First-principles data

DFT-LDA run on K2NiAs2 [Cmcm] finished: cell length a = 6.379 angstrom, length of lattice vector b = 13.55 angstrom, unit-cell edge length c = 5.611 angstrom, ρ = 3.927 g/cm³, average nearest-neighbor distance = 2.672 angstrom [observed: a = 6.606, b = 13.867, c = 5.745 Å (diffraction, on the paper's own axes)]
PET-OMAD-S (machine-learned potential) run on PbHgSSe [R3m] finished: lowest zone-center optical phonon frequency (negative if imaginary) = 15.78 cm-1
MACE-MPA-0 (machine-learned potential) run on W3Mo3Co7 [R3m] finished: formation energy = -0.03 eV atom⁻¹
PET-OMat-S (machine-learned potential) run on LaY3Al8 [I-42d] finished: polycrystalline transverse sound velocity = 3.666 km s⁻¹, Debye temperature from elastic wave velocities = 436.9 K